First-principles data

Ho$_{2}$O$_{3}$ (holmium oxide) in R$\bar{3}$c, rhombohedral / DFT-HSE06 (remark: 4f levels left out) / calculated minimum direct energy gap: 6.18 eV [measured: Ho2O3 (Ia-3): band gap = 5.42 eV]
Cs$_{3}$MnFe$_{2}$O$_{6}$ (cesium manganese iron oxide) in I$\bar{4}$2d, tetragonal / r²SCAN+U / calculated minimum direct energy gap: 1.35 eV
MgZnSe$_{2}$ (magnesium zinc selenide) in I$\bar{4}$2d, tetragonal / r²SCANh / calculated minimum direct energy gap: 3.17 eV / D$_{calc}$: 4.21 g/cm³ / decomposition energy (negative if stable): 14 meV/atom
SrCaGe (strontium calcium germanide) in Pnma, orthorhombic / DFT-HSE06 / calculated minimum direct energy gap: 0.87 eV / D$_{calc}$: 3.59 g/cm³ / decomposition energy (negative if stable): -31 meV/atom
cubic spinel ZnIn$_{2}$O$_{4}$ / r²SCAN+U / calculated minimum direct energy gap: 1.93 eV
Zn(OH)2 in P212121 / DFT-HSE06 / calculated minimum direct energy gap: 4.93 eV
Tl$_{2}$HfSe$_{3}$ (thallium hafnium selenide) in P2$_{1}$/m, monoclinic / DFT-HSE06 / calculated minimum direct energy gap: 1.09 eV
CsAlMo$_{2}$O$_{8}$ (cesium aluminum molybdenum oxide) in P$\bar{3}$m1, trigonal / r²SCAN+U / calculated minimum direct energy gap: 4.38 eV
hexagonal perovskite Ba$_{5}$Nb$_{4}$O$_{15}$ / DFT-r2SCAN / calculated minimum direct energy gap: 3.23 eV [measured: smallest direct gap = 3.9 eV (powder, diffuse reflectance)]
intermetallic Rb$_{2}$LiLaBi$_{2}$ in P$\bar{4}$m2, tetragonal / DFT-HSE06 / calculated minimum direct energy gap: 1.43 eV
LiMgF3 in R3c / PBE0 / calculated minimum direct energy gap: 10.79 eV / D$_{calc}$: 2.93 g/cm³ / decomposition energy (negative if stable): 10 meV/atom
PbGeTeO$_{6}$ in P312, trigonal / DFT-HSE06 / calculated minimum direct energy gap: 4.02 eV / D$_{calc}$: 6.76 g/cm³ / decomposition energy (negative if stable): -61 meV/atom